When a molybdenum-for-tantalum substitution in Co4RhTa in F-43m (1 in every 4 substituted) is calculated with PBEsol, the N(E) within ~0.4 eV of EF is 1.373 states/eV per atom, the spin polarisation near the Fermi level is -49.16 %, the net spin magnetic moment per cell is 21.29 μ_B and the maximum site-projected spin moment is 1.334 μ_B.
We ran M08-HX on neutral gallium on the copper site (site 2 of 2) in AlCu2GaO4 in Pmma (supercell size: 32 atoms) and found that its calculated largest Eg near the Fermi energy is 3.533 eV and its calculated energy gap between occupied and unoccupied states is 3.533 eV. In the lab, undoped CuAl0.5Ga0.5O2 (alloy, R-3m) shows a band gap of 2.84 eV (optical absorption).
When a tin-for-tantalum substitution in 2H-S2Ta (1 in every 8 substituted) is calculated with HSE06+D3(BJ), the substitution energy E_sub is 4.1 eV.
When a neutral Zn vacancy in ZrCu4Zn in F-43m (24-atom cell, from the pure elements) is calculated with r²SCAN+D3(BJ)-ATM, the formation energy E_f is 2.1 eV.
We ran AM05 on a neutral In vacancy (site 1 of 3) in In3GaS4 in Pm (32-atom cell, from the pure elements) (remark: doubtful: it includes the strain energy of another functional's geometry) and found that its formation energy E_f is 3.5 eV.
When a silicon-for-antimony substitution in B2PSb in R3m (1 in every 7 substituted) is calculated with PBEsol, the calculated energy gap between occupied and unoccupied states is 0.000 eV and the calculated largest Eg near the Fermi energy is 0.230 eV.
We ran HISS on the (100) face of AgLaOSe in P4/nmm (10.2 Å thick) (remark: doubtful: it includes the strain energy of another functional's geometry) and found that its E_surf is 0.9 J m-2.
We ran LDA on C2Ge4Si5Sn in P1 and found that its N(E) within ~0.4 eV of EF is 0.216 states/eV per atom.
We ran mBEEF on the (11-20) surface of Mg2Pd3Sb in P-3m1 (9.1 Å film) (remark: doubtful: it includes the strain energy of another functional's geometry) and found that its E_surf is 0.9 J m-2.
We ran r2SCAN on an iridium-for-bismuth substitution (site 2 of 2) in rhombohedral BaBiO3 in R-3 (1 in every 8 substituted) and found that its net spin magnetic moment per cell is 2 μ_B and its maximum site-projected spin moment is 1.032 μ_B.
When a manganese-for-copper substitution in cubic Cu3N (1 in every 24 substituted) is calculated with PBEsol+U, the net spin magnetic moment per cell is 4.056 μ_B and the maximum site-projected spin moment is 3.988 μ_B.
When a neutral native gallium interstitial in CuGaMg3Y3Zn in P3 (supercell size: 27 atoms) is calculated with r2SCAN, the maximum displacement of a host atom from its unrelaxed position is 2.886 angstrom.
We ran BEEF-vdW on a neutral vacancy on the selenium sublattice (site 2 of 4) in Pt2S2Se4Sn in Cm (36-atom host supercell, chemical potentials taken from the elemental phases) (remark: doubtful: it includes the strain energy of another functional's geometry) and found that its formation energy E_f is 1.6 eV.
We ran r2SCAN on a fluorine-for-oxygen substitution (site 2 of 3) in CaMg3O4 in Pmmm (1 in every 16 substituted) and found that its length of lattice vector a is 3.096 angstrom, its b-axis length is 4.477 angstrom, its unit cell dimension c is 6.253 angstrom, its average distance from the dopant site to its 6 nearest neighbors is 2.291 angstrom and its atomic volume change ΔΩ/Ω0 is 3.011 %.
When the (001) surface of Ba2Pb in Pnma (5.3 Å film) is calculated with PET-OMat-S (machine-learned potential), the E_surf is 0.3 J m-2.
We ran mBEEF on the (10-10) face of Ag6CaLa2 in P6/mmm (21.4 Å thick) and found that its electron work function is 3.4 eV.